Compound; Space group; Case; Functional; Remark; Result; measured
BRu; -; (10-10)-oriented slab, about 12 Å thick, with Ga for the outermost B; DFT-PBEsol; -; N(E) within ~0.2 eV of E_F 0.484 states/eV per atom; -
monoclinic PtS6SnZr; Cm, #8; two-dimensional crystal, 1 layer; optB88-vdW; -; harmonic average of the effective mass of holes over crystal directions 0.377 m_e; -
(110)-oriented beta-Ni2O7P2 surface; -; 9.9 Å film; DFT-PBEsol; not the ground state; largest local magnetic moment (spin contribution) 1.635 μ_B; -
cubic NiPd7; Fm-3m, #225; -; PBEsol+DMFT; -; "long-time d-shell moment in the paramagnet (maximum over sites) 0.891 μ_B; largest instantaneous d-shell magnetic moment 1.035 μ_B"; -
hexagonal As3Ga3Y10; P-62m, #189; -; MACE-MPA-0 (machine-learned potential); -; "shear modulus (VRH average) 38.48 GPa; Hill Young's modulus E_H 95.34 GPa; stiffness matrix element C11 124.4 GPa; stiffness matrix element C12 48.04 GPa; stiffness matrix element C13 28.84 GPa; stiffness matrix element C33 96.53 GPa"; -
Ga4Al2As5Sb; P1; neutral Al-on-Ga antisite (site 2 of 4), 24-atom cell, from the pure elements; MS0; doubtful: it includes the strain energy of another functional's geometry; ΔE_f -0.6 eV; -
tetragonal MoTa; P4/nmm, #129; neutral Mo on the Ta site (next to 5 Mo and 9 Ta), 32-atom cell, Ta-rich; DFT-r2SCAN; -; ΔE_f 0.3 eV; -
CaAgSb; Pnma; (010) surface, 6.8 Å film; DFT-PBEsol; -; E_surf 0.8 J/m^2; -
tetragonal AsCuPd5; P4/mmm, #123; neutral vacant Pd site (11-fold site), 28-atom cell; DFT-HSE06; -; N(E) within ~0.4 eV of E_F 0.348 states/eV per atom; -
RuCo2Al3; P4/mmm; -; DFT-r2SCAN; -; cell volume per atom 12 Å³ per atom; -
tetragonal CoIrLaSi2; I-4m2, #119; neutral Si on the Co site, 25-atom cell, from the pure elements; DFT-HSE06; doubtful: it includes the strain energy of another functional's geometry; ΔE_f 1.2 eV; -
monoclinic Ag2FeGeSe4; Pm, #6; Al substitutional on Ge, 1 in 4; HSE12; doubtful: the run may have ended in a false, metastable or unconverged electronic or spin state; "calculated energy separation between the highest filled and lowest empty states 0.000 eV; M_tot per cell 0.000 μ_B; largest local magnetic moment (spin contribution) 3.634 μ_B"; -
tetragonal Ba2BiNbO6; I4/m, #87; Ti substitutional on Nb, 1 in 4; rVV10; doubtful: it includes the strain energy of another functional's geometry; ΔE_sub 0.4 eV; -
orthorhombic ClCr2ISe2; Pmm2, #25; -; r2SCAN+rVV10; -; largest local magnetic moment (spin contribution) 3.015 μ_B; -
BaUSi2O8; Cmcm; neutral Si interstitial, 24-atom cell; DFT-PBEsol; doubtful: the moment doesn't fit the electron count, so bands are partly filled on this k-mesh; "M_tot per cell 1.5 μ_B; largest local magnetic moment (spin contribution) 0.534 μ_B"; -
hexagonal AsFeTi; P-62m, #189; -; DFT-r2SCAN; -; ΔH_f -0.6 eV per atom; -
monoclinic GeSi2Sn3; Cm, #8; -; DFT-HSE06; -; N(E) within ~0.4 eV of E_F 0.029 states/eV per atom; -
hexagonal Ag3Au3Ga; P6_3/m, #176; -; WC; -; N(E) within ~0.4 eV of E_F 0.287 states/eV per atom; -
monoclinic CrGe2LiO6; C2/c, #15; -; DFT-PBEsol; -; magnetization M 0.3 μ_B/atom; -
monoclinic In8S7Se; Pm, #6; Cl substitutional on S (site 4 of 7), 1 in 14; DFT (LDA); doubtful: it includes the strain energy of another functional's geometry; ΔE_sub 0.0 eV; -
(100)-oriented tetragonal Ga2LaPd2 surface; P4/nmm, #129; 4.4 Å film; DFT-r2SCAN; -; work function 4.0 eV; -
Y3IrAg2; P-3m1; (10-10) surface, 8.6 Å film; vdW-DF3-opt2; doubtful: it includes the strain energy of another functional's geometry; E_surf 1.3 J/m^2; -
PbBiO2Cl; Cmcm; (110) surface, 20.4 Å film; HSEsol; -; calculated minimum direct band gap 3.158 eV; PbBiO2Cl (Cmcm): optical gap = 2.45 eV (at an unstated temperature, by diffuse reflectance, on a powder)
orthorhombic FePt2V; Pmmn, #59; -; DFT-r2SCAN; doubtful; magnetization M 0.4 μ_B/atom; -
K2CdSiTe4; I-42m; (100) surface, 8.5 Å film; DFT-PBEsol; -; ionization potential 5.4 eV; -
orthorhombic HfS4Sr2; Pbam, #55; -; DFT-HSE06; -; "unit cell dimension a 7.334 Å; b 11.94 Å; lattice parameter c 3.990 Å; density ρ 4.581 g/cc; average nearest-neighbor distance ⟨d_NN⟩ 2.658 Å; shortest interatomic distance 2.507 Å"; -
orthorhombic Ag2AlCu2Ti; Amm2, #38; -; DFT-PBEsol; -; ΔH_f -0.1 eV per atom; -
trigonal F6PdZn2; P-31m, #162; neutral interstitial Xe atom, 27-atom cell; r2SCAN+SOC; doubtful: a missing or small moment may come from starting with too little spin, or none; N(E) within ~0.4 eV of E_F 0.148 states/eV per atom; -
tetragonal CaF2; P4_2/mnm, #136; -; DFT-HSE06; -; "shear modulus (VRH average) 24.98 GPa; Hill Young's modulus E_H 66.68 GPa; stiffness matrix element C11 76.41 GPa; stiffness matrix element C12 63.72 GPa; stiffness matrix element C13 49.36 GPa; stiffness matrix element C33 138.2 GPa"; "CaF2 (Fm-3m): Young's modulus = 103 GPa; CaF2 (fluorite, Fm-3m): shear modulus = 42.5 GPa"
CeAgSi2; Cmcm; -; PBEsol+SOC; -; calculated E_gap 0.0 eV; -
Pt2Se8SnTi; -; Fe substitutional on Pt (site 1 of 2) in a sheet, 1 in 6; HSE03; -; "calculated largest E_g near the Fermi energy 0.688 eV; calculated energy separation between the highest filled and lowest empty states 0.688 eV; M_tot per cell 2 μ_B; largest local magnetic moment (spin contribution) 2.600 μ_B"; -
trigonal In7Sn2; P-31m, #162; Pb substitutional on Sn, 1 in 6; DFT-r2SCAN; -; ΔE_sub -0.2 eV; -